[hybrid DFT (HSE06)] BaAu2Se2 [Fmmm]: calculated band gap = 1.36 eV
[r²SCAN+rVV10] cubic perovskite PbMnO3: net magnetic moment μ = 0.00 Bohr magnetons per atom
[DFT (r2SCAN)] Fe2CoB2 [P4/mbm]: site magnetic moment (max.) = 2.35 Bohr magnetons, magnetization = 1.68 T, Fermi-level spin polarization magnitude = 45 %, ferromagnetic stabilization energy relative to the lowest competing magnetic order = 152.2 meV per magnetic atom
[r²SCAN+rVV10] K4MnO3I2 [P2_1/m]: volume per atom = 29.2 A^3/atom
[DFT (r2SCAN)] BaRhSnF [P4/nmm]: mass per unit volume = 6.74 g/cm3, formation energy with respect to competing phases = 19 meV/atom, cohesive energy of the solid = 4.87 eV/atom, electronic DOS g(EF) = 0.15 per eV per atom
[r²SCAN+U+rVV10] CsMoCl3 [C2/c]: volume per atom = 29.7 A^3/atom
[DFT (r2SCAN)] LiPF6 [R-3]: calculated min. direct gap = 9.24 eV
[r²SCAN+rVV10] Gd(OH)3 [P6_3/m]: net magnetic moment μ = 0.00 Bohr magnetons per atom [measured: saturation moment per atom = 0.9986 μB (powder, in a saturating field, 2 K, SQUID magnetisation)]
[r²SCAN+U] SrFeScO4 [R3m]: formation enthalpy = -2.79 eV/atom
[r²SCAN+rVV10] RbVS2 [C2/c]: volume per atom = 26.6 A^3/atom
[DFT (r2SCAN)] cubic perovskite SrCoO3: mass per unit volume = 5.92 g/cm3, cohesive energy of the solid = 4.95 eV/atom, electronic DOS g(EF) = 0.54 per eV per atom [measured: density = 5.605 g/cm³ (perovskite, from unit-cell volume)]
[r²SCAN+rVV10] CsLi2CuS2 [I4/mmm]: calculated band gap = 2.88 eV
[DFT-PBE] Ti4Ni5Sb5 [I-4]: mass per unit volume = 7.05 g/cm3, formation energy with respect to competing phases = -101 meV/atom, cohesive energy of the solid = 4.73 eV/atom, electronic DOS g(EF) = 0.42 per eV per atom
[DFT (r2SCAN)] AgReO4 [I-42m]: volume per atom = 15.4 A^3/atom [measured: AgReO4 (I41/a): volume = 14.18 Å³/atom (297 K, diffraction)]
[rev-vdW-DF2] BrCl3O [P2_1]: calculated min. direct gap = 1.39 eV
[DFT (r2SCAN)] In3GaS4 [P-6m2]: volume per atom = 26.2 A^3/atom
[DFT (r2SCAN)] Co3GaSn2 [P6/mmm]: mass per unit volume = 8.23 g/cm3, formation energy with respect to competing phases = 75 meV/atom, cohesive energy of the solid = 3.91 eV/atom, electronic DOS g(EF) = 0.39 per eV per atom
[DFT (r2SCAN)] Li2PdBi2 [P2_1/c]: mass per unit volume = 7.56 g/cm3, formation energy with respect to competing phases = 68 meV/atom, cohesive energy of the solid = 2.75 eV/atom, electronic DOS g(EF) = 0.03 per eV per atom
[DFT-PBE] Zr5Si2O4S4 [I4/mmm]: volume per atom = 14.7 A^3/atom
[r²SCAN+U] Li5V3Te7O30 [P1]: calculated band gap = 1.15 eV
[DFT-PBE] CsNaSiAs2 [Cmme]: volume per atom = 31.4 A^3/atom
[DFT-PBE] Sc4Rh7Si6 [Im-3m]: calculated band gap = 0.00 eV
[DFT (r2SCAN)] V2SiB2 [P-6m2]: calculated band gap = 0.00 eV
[r²SCAN+rVV10] HgZn2Cl6 [C2/m]: calculated band gap = 3.34 eV
[DFT (r2SCAN)] V2Ni3Be [P6_3/mmc]: G = 108 GPa, modulus of elasticity = 274 GPa
[r²SCAN+U] Ac2ZnNiO5 [Ima2]: site magnetic moment (max.) = 1.63 Bohr magnetons, magnetization = 0.00 T, ferromagnetic stabilization energy relative to the lowest competing magnetic order = -109 meV per magnetic atom
[r²SCAN+U+rVV10] Rb2LuMnO4 [P-1]: mass per unit volume = 6.46 g/cm3, formation energy with respect to competing phases = 81 meV/atom
[DFT (r2SCAN)] Ba2TiGe2O8 [P4bm]: volume per atom = 15.8 A^3/atom [measured: Ba2TiGe2O8 (Cmm2): volume = 15.61 Å³/atom (diffraction)]
[DFT-PBE] Ca5As3 [I4/mcm]: formation enthalpy = -1.06 eV/atom
[DFT (r2SCAN)] LaPdO3 [R-3] (remark: the magnetic order is undecided): net magnetic moment μ = 0.20 Bohr magnetons per atom
[DFT (r2SCAN)] Sr5Fe6O8N4 [C2]: calculated band gap = 1.23 eV
[an optimally tuned hybrid with spin-orbit coupling] InTeF7 [P2_1]: calculated band gap = 7.58 eV